Computed values

DFT-LDA run on VIr2Zn [P4/mmm] finished: density of states within about 0.2 eV of the Fermi energy = 0.733 states/eV per atom, average band velocity magnitude at EF = 5.120 10⁵ m/s
AM05 run on Ag2LaZn3 [P6/mmm] finished: density of states within about 0.2 eV of the Fermi energy = 0.518 states/eV per atom
GGA-PBEsol run on CaAgSi3 [I4mm] finished: density of states within about 0.2 eV of the Fermi energy = 0.220 states/eV per atom, ħω_p (directional average) = 5.565 eV, ħω_p,ab = 6.566 eV, ωp ∥ c = 2.587 eV, direction-averaged ρλ = 16.75 10⁻¹⁶ Ω m², bulk resistivity × MFP, basal plane = 12.45 10⁻¹⁶ Ω m²
rVV10 run on LiO8 [C2/m] finished: density of states within about 0.2 eV of the Fermi energy = 0.328 states/eV per atom
DFT-LDA run on EuGe2-type barium silicide, under biaxial strain of -2.25% in the (11-20) plane finished: density of states within about 0.2 eV of the Fermi energy = 0.354 states/eV per atom, average band velocity magnitude at EF = 5.829 10⁵ m/s, ħω_p (directional average) = 4.050 eV
r²SCAN run on SrZrAu2 [P4/mmm] finished: density of states within about 0.2 eV of the Fermi energy = 0.807 states/eV per atom, average band velocity magnitude at EF = 3.793 10⁵ m/s, ħω_p (directional average) = 4.176 eV, ħω_p,ab = 4.877 eV, ωp ∥ c = 2.178 eV, direction-averaged ρλ = 14.09 10⁻¹⁶ Ω m²
rSCAN run on WTiCN [R3m], at 7.5 GPa finished: density of states within about 0.2 eV of the Fermi energy = 0.314 states/eV per atom, average band velocity magnitude at EF = 6.614 10⁵ m/s
MS1 run on NbMoSe3Te [P3m1] finished: density of states within about 0.2 eV of the Fermi energy = 0.503 states/eV per atom
HSE run on TiNi6In [P4/mmm] finished: density of states within about 0.2 eV of the Fermi energy = 0.523 states/eV per atom
GGA-PBEsol run on B1 tantalum monocarbide finished: density of states within about 0.2 eV of the Fermi energy = 0.310 states/eV per atom, average band velocity magnitude at EF = 9.601 10⁵ m/s, ħω_p (directional average) = 8.318 eV, direction-averaged ρλ = 6.919 10⁻¹⁶ Ω m²; vs expt.: plasma energy 7.9 eV (fit to optical phase data)
DFT-LDA run on WGe [P213] finished: density of states within about 0.2 eV of the Fermi energy = 0.623 states/eV per atom
r²SCAN run on VGeSb [I4mm] finished: density of states within about 0.2 eV of the Fermi energy = 0.509 states/eV per atom, average band velocity magnitude at EF = 3.311 10⁵ m/s
GGA-PBEsol run on WRu2Zn [Fm-3m], at 5 GPa finished: density of states within about 0.2 eV of the Fermi energy = 0.154 states/eV per atom, average band velocity magnitude at EF = 5.311 10⁵ m/s
r²SCAN run on MgRuNiAl [F-43m] finished: density of states within about 0.2 eV of the Fermi energy = 0.363 states/eV per atom, average band velocity magnitude at EF = 6.441 10⁵ m/s, ħω_p (directional average) = 5.582 eV, direction-averaged ρλ = 10.59 10⁻¹⁶ Ω m²
AM05 run on AuCu5 [P-62m] finished: density of states within about 0.2 eV of the Fermi energy = 0.323 states/eV per atom
SG4 run on Ge3Si2C [P3m1], under biaxial strain of -1% in the (10-10) plane finished: density of states within about 0.2 eV of the Fermi energy = 0.104 states/eV per atom, elastic strain energy = 2.297 meV per atom, average in-plane stress (σxx + σyy)/2 (tensile > 0) = -2.049 GPa